Computed values

tetragonal Si7C (100) in I-42m, thickness t = 10.3 Å by DFT (PBEsol) → WF 4.77 eV
anti-bixbyite Mg3N2, germanium-on-nitrogen substitution (Ge_N) (site 2 of 2), 1 in every 16 substituted by HSE06 hybrid DFT (remark: doubtful) → calculated largest energy gap near the Fermi level 0.899 eV; vs measured: undoped Mg3N2 (Ia-3): band gap = 2.8 eV
BiInNi2O6 in R3, Sn substituting for Bi, 1 in 4 by r2SCAN meta-GGA → N(E) within ~0.4 eV of EF 0.270 states/eV per atom, degree of spin polarisation around EF 54.90 %, total spin moment per cell 9.009 μ_B, maximum spin magnetic moment on a single atom 1.382 μ_B
SrPtAl2Si in I4mm, (100) surface, 10.5 Å film by HSE06 hybrid DFT (remark: doubtful: it includes the strain energy of another functional's geometry) → specific surface energy 1.17 J m⁻²
rock salt YN, selenium-on-nitrogen substitution (Se_N), 1 in every 27 substituted by r2SCAN meta-GGA → substitution energy 1.35 eV
triclinic Nb4Ru5Ir in P-1 by r2SCAN-L → N(E) within ~0.2 eV of EF 0.649 states/eV per atom
Cu3Au-type Pt3Sn, germanium-on-tin substitution (Ge_Sn), 1 in every 8 substituted by HSE06 hybrid DFT → N(E) within ~0.4 eV of EF 0.248 states/eV per atom
monoclinic Sn2Ge3STe4 in Cm, gallium-on-germanium substitution (Ga_Ge) (6-fold site), 1 in every 9 substituted by PET-OMat-S (machine-learned potential) → substitution energy -0.31 eV
Ca3MgIn4 in P4/mmm, (110) surface, 13.1 Å film by r2SCAN+D3(BJ) (remark: doubtful: the cell's symmetry or starting geometry may have kept it from a lower structure) → N(E) within ~0.2 eV of EF 0.373 states/eV per atom
Ni3In2Se2 shandite, aluminum-on-nickel substitution (Al_Ni), 1 in every 12 substituted by DFT (PBEsol) → substitution energy 0.25 eV
SmPdP in P63/mmc by r2SCAN meta-GGA → N(E) within ~0.4 eV of EF 1.124 states/eV per atom, degree of spin polarisation around EF 78.10 %, maximum spin magnetic moment on a single atom 5.515 μ_B
tetragonal AgZnPO4 in I-4 by DFT (PBEsol) → average volume per atom 14.0 Å³/atom; vs measured: AgZnPO4 (P21/c): volume = 14.08 Å³/atom (296 K, diffraction)
tetragonal TiTaCo2Al4 in P4mm, zirconium-on-tantalum substitution (Zr_Ta), 1 in every 4 substituted by r2SCAN meta-GGA → substitution energy -0.30 eV
monoclinic Cd3Se2Te (010) in Cc, thickness t = 7.6 Å by HISS → conduction band minimum below the vacuum level 3.89 eV
tetragonal La2BiSbO8 in I-4 by r2SCAN0 → calculated band gap 4.43 eV
BaBi2O6 in P-31m, (10-11) surface, 11.1 Å film by HSE06 hybrid DFT → ionization energy 7.91 eV
tetragonal V7Ni in I4/mmm, copper-on-nickel substitution (Cu_Ni), 1 in every 4 substituted by HSE06 hybrid DFT (remark: doubtful: it includes the strain energy of another functional's geometry) → substitution energy 0.89 eV
CsMoO3 in P21/m, (110) surface, 8.0 Å film by DFT-LDA → maximum spin magnetic moment on a single atom 0.856 μ_B
rhombohedral Hf2MoFe3 in R-3m, tungsten-on-molybdenum substitution (W_Mo), 1 in every 4 substituted by r2SCAN meta-GGA (remark: not the ground state) → N(E) within ~0.4 eV of EF 0.668 states/eV per atom, degree of spin polarisation around EF 19.98 %, total spin moment per cell 21.17 μ_B, maximum spin magnetic moment on a single atom 2.410 μ_B
SrPtWO6 in P312, (11-20) surface, 10.5 Å film by SCAN+rVV10 (remark: doubtful: a missing or small moment may come from starting with too little spin, or none) → calculated smallest direct gap 0.414 eV
monoclinic RuCu5 (100) in C2/m, thickness t = 11.5 Å by r2SCAN meta-GGA → calculated band gap 0.00 eV
monoclinic Au8Zn2Sn (100) in C2/m, thickness t = 14.1 Å by r2SCAN meta-GGA → specific surface energy 0.90 J m⁻²
orthorhombic SrCuO2 in Cmmm by SevenNet-0 (machine-learned potential) → single-crystal elastic constant C44 43.25 GPa, ν_VRH 0.273, longitudinal sound velocity vl (polycrystalline) 5.775 km s⁻¹, transverse elastic wave velocity in the polycrystal 3.229 km s⁻¹, θD from elastic constants 448.5 K
monoclinic InGa5P5As in Cm, neutral phosphorus-on-gallium antisite (P_Ga) (site 2 of 5), simulation box of 36 atoms by r2SCAN meta-GGA → average outward movement of the atoms coordinating the defect site 0.030 Å, largest displacement magnitude among host-lattice atoms 0.197 Å